{"compound": "HfNbSi", "space_group": "Ima2, orthorhombic", "method": "PET-MAD-S 1.6 (machine-learned potential)", "Hill-averaged shear modulus G_H [GPa]": 98.77, "isotropic Young's modulus in the Voigt–Reuss–Hill (VRH) scheme [GPa]": 242.5, "largest normal-mode wavenumber at the simulation cell's Brillouin-zone center [cm⁻¹]": 360.0, "polycrystalline Poisson's ratio ν (Hill average)": 0.228, "polycrystalline P-wave velocity [km/s]": 5.416, "S-wave velocity of the polycrystalline material [km/s]": 3.217}
{"compound": "Ag2In2SeSTe2", "space_group": "R3m", "system": "1 + 1 superlattice", "method": "MACE-MPA-0 (machine-learned potential)", "Hill-averaged shear modulus G_H [GPa]": 8.40, "isotropic Young's modulus in the Voigt–Reuss–Hill (VRH) scheme [GPa]": 23.60, "C11 [GPa]": 56.71, "C12 [GPa]": 40.36, "C13 [GPa]": 31.10, "C33 [GPa]": 55.18}
{"compound": "AlSiSb", "space_group": "P3m1", "method": "PET-MAD-S 1.6 (machine-learned potential)", "Hill-averaged shear modulus G_H [GPa]": 34.15, "isotropic Young's modulus in the Voigt–Reuss–Hill (VRH) scheme [GPa]": 86.31, "C11 [GPa]": 107.7, "C12 [GPa]": 37.10, "C13 [GPa]": 32.67, "C33 [GPa]": 128.5}
{"compound": "Zr3CuAuIn", "space_group": "P4/mmm", "system": "1 + 1 superlattice", "method": "PET-MAD-S 1.6 (machine-learned potential)", "Hill-averaged shear modulus G_H [GPa]": 32.28, "isotropic Young's modulus in the Voigt–Reuss–Hill (VRH) scheme [GPa]": 87.20, "C11 [GPa]": 130.8, "C12 [GPa]": 71.15, "C13 [GPa]": 86.50, "C33 [GPa]": 127.3}
{"compound": "Zr2Ti2Mn3Rh", "space_group": "P4mm, tetragonal", "system": "2/2 superlattice", "method": "PET-OMat-S (machine-learned potential)", "remark": "doubtful: it relaxed to a cell whose proportions differ from the given one's by over 8%", "Hill-averaged shear modulus G_H [GPa]": 53.54, "isotropic Young's modulus in the Voigt–Reuss–Hill (VRH) scheme [GPa]": 143.3, "largest normal-mode wavenumber at the simulation cell's Brillouin-zone center [cm⁻¹]": 291.9, "polycrystalline Poisson's ratio ν (Hill average)": 0.339, "polycrystalline P-wave velocity [km/s]": 5.417, "S-wave velocity of the polycrystalline material [km/s]": 2.676}
{"compound": "hexagonal yttrium oxide", "space_group": "P-3m1, trigonal", "method": "r2SCAN", "Hill-averaged shear modulus G_H [GPa]": 52.28, "isotropic Young's modulus in the Voigt–Reuss–Hill (VRH) scheme [GPa]": 140.8, "C11 [GPa]": 263.4, "C12 [GPa]": 149.2, "C13 [GPa]": 101.6, "C33 [GPa]": 184.9, "measured": "Y2O3 (Ia-3): shear modulus = 66.3 GPa (single crystal, 295 K, Brillouin spectroscopy), Young's modulus = 173 GPa (polycrystal, 293 K)"}
{"compound": "MnFeCo", "space_group": "Cmmm, orthorhombic", "system": "1/1 superlattice", "method": "PET-OMat-S (machine-learned potential)", "Hill-averaged shear modulus G_H [GPa]": 80.07, "isotropic Young's modulus in the Voigt–Reuss–Hill (VRH) scheme [GPa]": 206.8, "polycrystalline Poisson's ratio ν (Hill average)": 0.291, "polycrystalline P-wave velocity [km/s]": 5.736, "S-wave velocity of the polycrystalline material [km/s]": 3.113, "elastic Debye temperature θ_D [K]": 459.9}
{"compound": "Ti4CoCuAl4", "space_group": "P4mm, tetragonal", "system": "2/2 superlattice", "method": "EAM (force field)", "Hill-averaged shear modulus G_H [GPa]": 31.16, "isotropic Young's modulus in the Voigt–Reuss–Hill (VRH) scheme [GPa]": 82.95, "polycrystalline Poisson's ratio ν (Hill average)": 0.331, "polycrystalline P-wave velocity [km/s]": 5.326, "S-wave velocity of the polycrystalline material [km/s]": 2.677, "elastic Debye temperature θ_D [K]": 353.9}
{"compound": "ordered Si0.5Ge0.5S2", "space_group": "I-4, tetragonal", "system": "1/1 superlattice", "method": "WC", "Hill-averaged shear modulus G_H [GPa]": 16.27, "isotropic Young's modulus in the Voigt–Reuss–Hill (VRH) scheme [GPa]": 39.63, "largest normal-mode wavenumber at the simulation cell's Brillouin-zone center [cm⁻¹]": 522.8, "polycrystalline Poisson's ratio ν (Hill average)": 0.218, "polycrystalline P-wave velocity [km/s]": 4.006, "S-wave velocity of the polycrystalline material [km/s]": 2.406}
{"compound": "Mn2NiPdAl4", "space_group": "Pmmm, orthorhombic", "system": "1/1 superlattice", "method": "MACE-MPA-0 (machine-learned potential)", "Hill-averaged shear modulus G_H [GPa]": 49.83, "isotropic Young's modulus in the Voigt–Reuss–Hill (VRH) scheme [GPa]": 129.6, "polycrystalline Poisson's ratio ν (Hill average)": 0.300, "polycrystalline P-wave velocity [km/s]": 5.378, "S-wave velocity of the polycrystalline material [km/s]": 2.875, "elastic Debye temperature θ_D [K]": 404.7}
{"compound": "Hg2SeS", "space_group": "P-4m2", "system": "2 + 2 superlattice", "method": "CHGNet 0.3.0 (machine-learned potential)", "Hill-averaged shear modulus G_H [GPa]": 4.61, "isotropic Young's modulus in the Voigt–Reuss–Hill (VRH) scheme [GPa]": 13.39, "polycrystalline Poisson's ratio ν (Hill average)": 0.453, "polycrystalline P-wave velocity [km/s]": 2.688, "S-wave velocity of the polycrystalline material [km/s]": 0.790, "elastic Debye temperature θ_D [K]": 87.46}
{"compound": "InBiV2O8", "space_group": "I-4", "system": "1 + 1 superlattice", "method": "SevenNet-0+D3(BJ) (machine-learned potential)", "Hill-averaged shear modulus G_H [GPa]": 36.90, "isotropic Young's modulus in the Voigt–Reuss–Hill (VRH) scheme [GPa]": 101.7, "largest normal-mode wavenumber at the simulation cell's Brillouin-zone center [cm⁻¹]": 770.7, "polycrystalline Poisson's ratio ν (Hill average)": 0.378, "polycrystalline P-wave velocity [km/s]": 5.431, "S-wave velocity of the polycrystalline material [km/s]": 2.406}
{"compound": "Rb2K2ZnCdPbSn", "space_group": "Cm, monoclinic", "system": "1/1 superlattice", "method": "PET-MAD-S 1.6 (machine-learned potential)", "Hill-averaged shear modulus G_H [GPa]": 6.99, "isotropic Young's modulus in the Voigt–Reuss–Hill (VRH) scheme [GPa]": 17.75, "largest normal-mode wavenumber at the simulation cell's Brillouin-zone center [cm⁻¹]": 220.7, "polycrystalline Poisson's ratio ν (Hill average)": 0.270, "polycrystalline P-wave velocity [km/s]": 2.372, "S-wave velocity of the polycrystalline material [km/s]": 1.331}
{"compound": "In4SeS", "space_group": "R3m", "system": "1 + 1 superlattice", "method": "PET-MAD-S 1.6 (machine-learned potential)", "Hill-averaged shear modulus G_H [GPa]": 16.05, "isotropic Young's modulus in the Voigt–Reuss–Hill (VRH) scheme [GPa]": 39.71, "largest normal-mode wavenumber at the simulation cell's Brillouin-zone center [cm⁻¹]": 170.6, "polycrystalline Poisson's ratio ν (Hill average)": 0.237, "polycrystalline P-wave velocity [km/s]": 2.818, "S-wave velocity of the polycrystalline material [km/s]": 1.654}
{"compound": "ordered Cs0.5Rb0.5MgSb", "space_group": "P4mm, tetragonal", "method": "PET-OMAD-S (machine-learned potential)", "Hill-averaged shear modulus G_H [GPa]": 11.70, "isotropic Young's modulus in the Voigt–Reuss–Hill (VRH) scheme [GPa]": 29.27, "C11 [GPa]": 43.17, "C12 [GPa]": 8.46, "C13 [GPa]": 12.27, "C33 [GPa]": 26.74}
{"compound": "YCu2Ni2In", "space_group": "P-4m2, tetragonal", "system": "2/2 superlattice", "method": "PET-OMat-S (machine-learned potential)", "Hill-averaged shear modulus G_H [GPa]": 45.58, "isotropic Young's modulus in the Voigt–Reuss–Hill (VRH) scheme [GPa]": 120.4, "polycrystalline Poisson's ratio ν (Hill average)": 0.321, "polycrystalline P-wave velocity [km/s]": 4.588, "S-wave velocity of the polycrystalline material [km/s]": 2.358, "elastic Debye temperature θ_D [K]": 317.9}
{"compound": "Ca2PdIrIn", "space_group": "Pmmn, orthorhombic", "system": "2/2 superlattice", "method": "PET-OMAD-S (machine-learned potential)", "Hill-averaged shear modulus G_H [GPa]": 31.74, "isotropic Young's modulus in the Voigt–Reuss–Hill (VRH) scheme [GPa]": 83.59, "polycrystalline Poisson's ratio ν (Hill average)": 0.317, "polycrystalline P-wave velocity [km/s]": 3.982, "S-wave velocity of the polycrystalline material [km/s]": 2.061, "elastic Debye temperature θ_D [K]": 245.4}
{"compound": "AgHfZrPd", "space_group": "P4mm, tetragonal", "method": "PET-MAD-S 1.6 (machine-learned potential)", "Hill-averaged shear modulus G_H [GPa]": 46.59, "isotropic Young's modulus in the Voigt–Reuss–Hill (VRH) scheme [GPa]": 122.7, "C11 [GPa]": 147.5, "C12 [GPa]": 101.7, "C13 [GPa]": 91.78, "C33 [GPa]": 138.3}
{"compound": "YScAu2Cd2", "space_group": "P4mm", "system": "2 + 2 superlattice", "method": "PET-OMat-S (machine-learned potential)", "Hill-averaged shear modulus G_H [GPa]": 24.57, "isotropic Young's modulus in the Voigt–Reuss–Hill (VRH) scheme [GPa]": 66.73, "polycrystalline Poisson's ratio ν (Hill average)": 0.358, "polycrystalline P-wave velocity [km/s]": 3.382, "S-wave velocity of the polycrystalline material [km/s]": 1.591, "elastic Debye temperature θ_D [K]": 191.8}
{"compound": "AgInSTe", "space_group": "R3m, rhombohedral", "method": "MACE-MPA-0 (machine-learned potential)", "Hill-averaged shear modulus G_H [GPa]": 7.67, "isotropic Young's modulus in the Voigt–Reuss–Hill (VRH) scheme [GPa]": 21.71, "C11 [GPa]": 54.65, "C12 [GPa]": 40.67, "C13 [GPa]": 33.70, "C33 [GPa]": 58.79}
{"compound": "rock-salt ZrC", "space_group": "Fm-3m", "method": "PET-OMAD-S (machine-learned potential)", "Hill-averaged shear modulus G_H [GPa]": 141.1, "isotropic Young's modulus in the Voigt–Reuss–Hill (VRH) scheme [GPa]": 351.3, "C11 [GPa]": 493.0, "C12 [GPa]": 97.92, "C44 [GPa]": 112.3, "polycrystalline Poisson's ratio ν (Hill average)": 0.245, "measured": "shear modulus = 170 GPa (cubic, 293 K, polycrystal average from single-crystal data), Young's modulus = 410 GPa (cubic), C11 = 472 GPa (cubic, single crystal, 298 K), C12 = 98.7 GPa (single crystal, 298 K, carbon-deficient, ZrC0.89 to ZrC0.94), C44 = 159.3 GPa (cubic, single crystal, 298 K), Poisson's ratio = 0.196"}
{"compound": "FeNi5", "space_group": "Cmmm", "method": "PET-OMat-S (machine-learned potential)", "Hill-averaged shear modulus G_H [GPa]": 97.44, "isotropic Young's modulus in the Voigt–Reuss–Hill (VRH) scheme [GPa]": 248.6, "polycrystalline Poisson's ratio ν (Hill average)": 0.276, "polycrystalline P-wave velocity [km/s]": 5.959, "S-wave velocity of the polycrystalline material [km/s]": 3.316, "elastic Debye temperature θ_D [K]": 495.7}
{"compound": "ordered Zn0.5Cd0.5Se", "space_group": "R3m, rhombohedral", "system": "1/1 superlattice", "method": "BLYP", "Hill-averaged shear modulus G_H [GPa]": 17.83, "isotropic Young's modulus in the Voigt–Reuss–Hill (VRH) scheme [GPa]": 46.91, "S-wave velocity of the polycrystalline material [km/s]": 1.906, "elastic Debye temperature θ_D [K]": 208.2}
{"compound": "NbMo2", "space_group": "P-3m1, trigonal", "method": "SevenNet-0 (machine-learned potential)", "Hill-averaged shear modulus G_H [GPa]": 43.78, "isotropic Young's modulus in the Voigt–Reuss–Hill (VRH) scheme [GPa]": 123.7, "C11 [GPa]": 299.3, "C12 [GPa]": 215.2, "C13 [GPa]": 195.3, "C33 [GPa]": 314.9}